1. B2 thallium bromide: GGA-PBEsol V/N 30.0 Å3/atom [experimental value: volume = 31.52 Å³/atom (diffraction)]